Computed values

Formula	Symmetry	Case	experimental value	Theory	Result
TiMoN	I41md	+1.2% axial strain in the [100] direction	-	PET-MAD-S 1.6 (machine-learned potential)	average volume per atom 12.1 Å³/atom
ZnCd	Fd-3m	-	-	GGA-PBEsol	average volume per atom 18.2 Å³/atom
Pb2SbBr	P3m1	+0.75% equibiaxial strain in (0001)	-	r2SCAN meta-GGA	lattice strain perpendicular to the (0001) planes -0.981 %
AlVGe2	R3m	P = 5 GPa	-	GGA-PBEsol	a-axis lattice constant 3.925 Å; unit-cell parameter c 15.34 Å; ρ 5.435 g/cm^3; average nearest-neighbor distance 2.462 Å; shortest V–neighbor distance in the first coordination shell 2.473 Å; maximum first-shell bond length around vanadium 2.691 Å
CoNiGe2	Pmc21	-	-	GGA-PBEsol	average volume per atom 13.0 Å³/atom
WMoSe2Te2	P-6m2	-	-	PBE+rVV10L	formation energy from the elements -0.34 eV atom⁻¹
RuCo3Si8	C2/m	-	-	GGA-PBEsol	a-axis lattice constant 12.62 Å; unit-cell parameter b 3.778 Å; unit-cell parameter c 6.646 Å; ρ 5.324 g/cm^3; average nearest-neighbor distance 2.306 Å; β angle of the conventional unit cell 98.33 deg
α-CuInSe2	-	-1% axial strain in the [001] direction	unstrained CuInSe2 (I-42d): a = 5.782, c = 11.619 Å (X-ray powder diffraction at room temperature); unstrained CuInSe2 (chalcopyrite, I-42d): density 5.77 g/cm³	GGA-PBE	a-axis lattice constant 5.892 Å; unit-cell parameter c 11.69 Å; ρ 5.503 g/cm^3; average nearest-neighbor distance 2.496 Å; shortest Se–neighbor distance in the first coordination shell 2.442 Å; maximum first-shell bond length around selenium 2.656 Å